Simulation summary

1. HfWO4 in No. 7, Cl-for-O substitution (Cl_O) (site 4 of 4), 1 in every 16 substituted: GGA-PBEsol density of states within about 0.4 eV of the Fermi level 0.333 states/eV per atom
2. ScGe2SbTe5 in No. 156, Al-for-Ge substitution (Al_Ge) (site 1 of 2), 1 in every 8 substituted: LDA (remark: doubtful) net spin moment of the cell 0.486 μB, largest spin moment on one atom 0.121 μB
3. TiPdGe in P31m, neutral Pd-on-Ge antisite (next to 6 Pd and 3 Ti), 27-atom cell, from the pure elements: PET-MAD-S 1.6 (machine-learned potential) formation energy 0.89 eV
4. Pd2AgSn2 in P3m1, neutral Pd-on-Ag antisite, 30-atom cell: rSCAN density of states within about 0.4 eV of the Fermi level 0.313 states/eV per atom
5. rutile-type silicon(IV) oxide(100) slab, 10.5 Å thick: LAK calculated smallest direct gap 5.623 eV [measured: bulk SiO2 (P42/mnm): optical gap = 8.75 eV (single crystal, 290 K, optical absorption threshold)]
6. KNa5S6 in No. 38: HSE06 calculated widest gap near the Fermi level 1.937 eV, calculated gap between filled and empty levels 1.937 eV
7. rock-salt TlBr in Fm-3m, (001) surface, 10.2 Å film: PBE0@PBE calculated band gap 4.15 eV [measured: bulk TlBr (cubic, Pm-3m): band gap = 2.68 eV (298 K)]
8. ordered Ga0.4Al0.6Sb(11-20) slab in No. 8, 8.7 Å thick: r²SCAN electron affinity 4.02 eV
9. ordered TiSi0.5Ge0.5 in No. 12, neutral Ti vacancy (V_Ti), supercell size: 28 atoms, reference: pure elements: PET-OMat-S (machine-learned potential) (remark: doubtful: the cell's symmetry or starting geometry may have kept it from a lower structure) formation energy 1.81 eV
10. 2H-zinc monoselenide(10-10) slab, 13.8 Å thick: GGA-PBEsol ionization potential 5.64 eV [measured: ZnSe (phase not stated): ionisation energy = 6.82 eV (photothreshold)]
11. ordered In0.5Ga0.5S0.5Te0.5(100) slab in No. 31, 8.2 Å thick: HSE06@PBE electron affinity 4.83 eV
12. ordered NiGe0.5Si0.5(010) slab in No. 31, 5.2 Å thick: GGA-PBEsol surface energy 1.89 J/m²
13. TiTaSi4 in Amm2, (010) surface, 7.1 Å film: GGA-PBEsol density of states within about 0.2 eV of the Fermi level 0.454 states/eV per atom
14. L12 PdAu3 in No. 221: PET-MAD-S 1.6 (machine-learned potential) bulk modulus 119 GPa
15. GaAl5P3As3 in No. 156, neutral P-on-Ga antisite (P_Ga), calculated in a cell of 48 atoms: TPSS calculated gap between filled and empty levels 0.000 eV
16. HfNbSe4 in No. 10, two-dimensional structure, 1-layer: LDA work function 5.23 eV
17. ZnTe in F-43m, (110) surface, 6.4 Å film: GGA-PBE ionization potential 5.04 eV [measured: ionisation energy = 5.76 eV ((110) face)]
18. B4Al4P6SbAs in No. 44: r²SCAN energy of mixing from B2Al2P3As and B2Al2P3Sb in the Amm2 structure 3.993 meV/atom
19. ordered Sn0.25Si0.75C(11-20) slab in No. 156, 8.0 Å thick: LDA (remark: doubtful: it includes the strain energy of another functional's geometry) surface energy 2.46 J/m²
20. HfSiO4 in Fmmm: r²SCAN volume 23.3 Å³ per atom [measured: HfSiO4 (I41/amd): volume = 10.73 Å³/atom (diffraction)]
21. HfZr3Nb4N8 in P-6m2: r²SCAN formation energy -1.56 eV per atom
22. YScAlN3(11-20) slab in No. 156, 8.0 Å thick: r²SCAN electron affinity 2.17 eV
23. ZrTiO4 in Pmc21: LDA+U calculated widest gap near the Fermi level 3.013 eV, calculated gap between filled and empty levels 3.013 eV [measured: ZrTiO4 (alloy, Pbcn): band gap = 3.65 eV (diffuse reflectance at room temperature)]
24. InW3 in Fm-3m: PET-MAD-S 1.6 (machine-learned potential) bulk modulus 244 GPa
25. IrRhPd2(010) slab in No. 12, 4.1 Å thick: LDA (remark: doubtful: it includes the strain energy of another functional's geometry) surface energy 2.95 J/m²
26. Al2Ga2AsPSb2 in Pm, neutral Sb vacancy (site 2 of 2), 32-atom cell: GGA-PBE mean outward shift of the defect site's first shell of neighbours -0.250 Å, largest shift of a host atom 0.890 Å
27. Al5P4As in R3m, (11-20) surface, 7.9 Å film: LAK electron affinity 4.11 eV
28. Hg3Zn3Se5Te in No. 156, Bi-for-Se substitution (Bi_Se) (site 5 of 5), doped with 20% bismuth: GGA-PBE calculated gap between filled and empty levels 0.000 eV
29. SnCuO2 in No. 99, two-dimensional structure, 1-layer: PBE+D3(BJ) cleavage energy 0.36 J/m²
30. 2H-TaS2 in P63/mmc, sheet, 4 layers: vdW-DF-cx work function 6.12 eV [measured: TaS2 (P63/mmc): work function = 5.6 eV]
31. CaAs2O6 in P-31m, Sn substituting for As, 1 in 6: revTPSS net spin moment of the cell 1 μB, largest spin moment on one atom 0.067 μB
32. InAl2P3, slab model of the (010) surface, slab thickness ca. 12 Å, Miller indices {110} in the underlying cubic lattice, As substitution at the outermost P positions: PBE+D3(BJ) electron affinity 4.27 eV